First-principles data

LuInOSe2 in P4/nmm was studied in HSE06 (remark: without LO-TO splitting), where its highest zone-center phonon frequency equals 512 cm⁻¹.
Within r²SCAN, Zn4S3Te in R3m (remark: without LO-TO splitting) is found to have a highest zone-center phonon frequency of 335 cm⁻¹.
Within MACE-MPA-0 (machine-learned potential), Hf3Ru2Cu in P4/mmm (remark: without LO-TO splitting) is found to have a highest zone-center phonon frequency of 166 cm⁻¹.
Within r²SCAN, CsYS2 in P63/mmc (remark: without LO-TO splitting) is found to have a highest zone-center phonon frequency of 309 cm⁻¹.
VSnSSe3 in Cm was studied in r2SCAN+D3(BJ) (remark: doubtful: the cells may differ in a second way, such as a distortion that only some of them made, so their differences needn't come from the stated change; without LO-TO splitting), where its highest zone-center phonon frequency equals 323 cm⁻¹.
Within r²SCAN, VRu2 in Immm (+1.6% biaxial strain in the (100) plane) (remark: without LO-TO splitting) is found to have a highest zone-center phonon frequency of 227 cm⁻¹.
BaPdAlSi2 in I4mm was studied in PET-OMAD-S (machine-learned potential) (remark: without LO-TO splitting), where its highest zone-center phonon frequency equals 295 cm⁻¹.
Au3In2Sn in R32 was studied in PBEsol (remark: without LO-TO splitting), where its highest zone-center phonon frequency equals 154 cm⁻¹.
ZnTe in P6422 was studied in LDA (remark: without LO-TO splitting), where its highest zone-center phonon frequency equals 207 cm⁻¹. In the lab, ZnTe (zinc blende, F-43m) shows a highest zone-centre phonon of 177 cm⁻¹ (single crystal, 300 K, off-resonance Raman).
Within PBEsol, HfTi3O8 in Pm (remark: without LO-TO splitting) is found to have a highest zone-center phonon frequency of 991 cm⁻¹.
Ga4AlBN6 in R3 (-1% uniaxial strain along [0001]) was studied in r²SCAN (remark: without LO-TO splitting), where its highest zone-center phonon frequency equals 813 cm⁻¹.
delafossite AgInO2 in R-3m (+1% uniaxial strain along [11-20]) was studied in MACE-MPA-0 (machine-learned potential) (remark: without LO-TO splitting), where its highest zone-center phonon frequency equals 520 cm⁻¹. Measurements on unstrained AgInO2 (3-layer polytype, R-3m) find a highest zone-centre phonon of 614 cm⁻¹ (powder, Raman).
Within SevenNet-l3i5 (machine-learned potential), ZrTiZn4 in Pmmm (remark: without LO-TO splitting) is found to have a highest zone-center phonon frequency of 236 cm⁻¹.
Within PBEsol, Mg3Ti2Ru in P4/mmm (remark: without LO-TO splitting) is found to have a highest zone-center phonon frequency of 285 cm⁻¹.
CaHfIrAl in F-43m was studied in PBEsol (remark: without LO-TO splitting), where its highest zone-center phonon frequency equals 311 cm⁻¹.
In4O5Te in C2/m was studied in MACE-MPA-0 (machine-learned potential) (remark: without LO-TO splitting), where its highest zone-center phonon frequency equals 654 cm⁻¹.
Within r²SCAN, Zn2Ga3AlO8 in R-3m (+1.5% biaxial strain in the (0001) plane) (remark: without LO-TO splitting) is found to have a highest zone-center phonon frequency of 705 cm⁻¹.
Zn2Mg2SeTe3 in R3m (-1% uniaxial strain along [11-20]) was studied in PBEsol (remark: without LO-TO splitting), where its highest zone-center phonon frequency equals 290 cm⁻¹.
K3VS2Se2 in Cmm2 was studied in SevenNet-0 (machine-learned potential) (remark: without LO-TO splitting), where its highest zone-center phonon frequency equals 428 cm⁻¹.
HfTiSi in I4/mmm was studied in r²SCAN (remark: without LO-TO splitting), where its highest zone-center phonon frequency equals 351 cm⁻¹.
Within r²SCAN, AlGa3TiO8 in Cm (at 10 GPa) (remark: without LO-TO splitting) is found to have a highest zone-center phonon frequency of 864 cm⁻¹.
SrPdH6 in R-3m (on the lattice of SrNiH6) was studied in r²SCAN (remark: without LO-TO splitting), where its highest zone-center phonon frequency equals 2062 cm⁻¹.
Within r²SCAN, K3Sc3Se2STe3 in Cm (remark: without LO-TO splitting) is found to have a highest zone-center phonon frequency of 273 cm⁻¹.
BaCdPt2Al in I-4m2 (on the lattice of BaCdPt2In) was studied in HSEsol (remark: without LO-TO splitting), where its highest zone-center phonon frequency equals 198 cm⁻¹.
Mg2NbPd3 in P4/mmm (+2% biaxial strain in the (100) plane, other dimensions held) was studied in r²SCAN (remark: without LO-TO splitting), where its highest zone-center phonon frequency equals 265 cm⁻¹.
Within PBEsol, NaIrF6 in R-3 (-1.5% uniaxial strain along [1-100]) (remark: without LO-TO splitting) is found to have a highest zone-center phonon frequency of 659 cm⁻¹.
Within PBEsol, LaNbS4 in P2/c (remark: without LO-TO splitting) is found to have a highest zone-center phonon frequency of 416 cm⁻¹.
HgHCl in P1 was studied in rVV10 (remark: without LO-TO splitting), where its highest zone-center phonon frequency equals 4267 cm⁻¹.
Within PET-MAD-S 1.6 (machine-learned potential), AgCu2I4 in P-42m (-1.2% biaxial strain in the (001) plane) (remark: without LO-TO splitting) is found to have a highest zone-center phonon frequency of 163 cm⁻¹.
K2NiF4-type Ca2SiO4 (+3% shear strain between [001] and [100]) was studied in rigid-ion Morse (force field) (remark: without LO-TO splitting), where its highest zone-center phonon frequency equals 844 cm⁻¹.
Within HSE06, TiN in P-62m (remark: without LO-TO splitting) is found to have a highest zone-center phonon frequency of 764 cm⁻¹.
Within r²SCAN, Ba2CaAl2As4 in C2/m (remark: without LO-TO splitting) is found to have a highest zone-center phonon frequency of 381 cm⁻¹.